[DFT-HSE06] YFeCd5 [P4/mmm], on the lattice of YFeIn5: magnetic moment = 0.00 μB/atom
[DFT-PBEsol] PuAl3 [Pm-3m], +4.5% biaxial strain in the (001) plane, other dimensions held: magnetic moment = 0.00 μB/atom
[mTASK] V3PO7 [R3m, no. 160], spins up-up-down: magnetic moment = 0.18 μB/atom
[DFT-r2SCAN] RePtS3Se [P3m1, no. 156], on the lattice of TaPtS3Se: magnetic moment = 0.16 μB/atom
[vdW-DF2] ZrRuCoMg [F-43m, no. 216], on the lattice of ZrRuCoAl: magnetic moment = 0.00 μB/atom
[TPSS] rhombohedral chromium(III) chloride: magnetic moment = 0.75 μB/atom [measured: saturation moment per atom 0.75 μB (rhombohedral low-temperature phase, in a saturating field, 2 K, magnetization)]
[r2SCAN+D3(BJ)] ZrV3S5Te3 [P3m1, no. 156]: magnetic moment = 0.31 μB/atom
[MS0] CrNi6Al [P4/mmm]: magnetic moment = 0.52 μB/atom
[BEEF-vdW] Co2Ni3Al3 [Amm2], at 5 GPa: magnetic moment = 0.15 μB/atom
[DFT-PBEsol] MnCu2Ga [F-43m, no. 216]: magnetic moment = 0.82 μB/atom
[DFT (LDA)] CoCuP [F-43m], on the lattice of CoCuAs: magnetic moment = 0.00 μB/atom
[DFT-r2SCAN] LaSm3N4 [Pm-3m], -2.4% uniaxial strain along [110]: magnetic moment = 1.88 μB/atom
[rev-vdW-DF2+U] C10H22MnN4O16P4 [P-1], at 2.5 GPa: magnetic moment = 0.09 μB/atom
[DFT-r2SCAN] Co2PtSiO4 [Fmm2, no. 42]: magnetic moment = 0.75 μB/atom
[HISS] VSnO2 [R-3m, no. 166]: magnetic moment = 0.50 μB/atom
[optB88-vdW+SOC] Ti2Co3Al [P4/mmm, no. 123]: magnetic moment = 0.31 μB/atom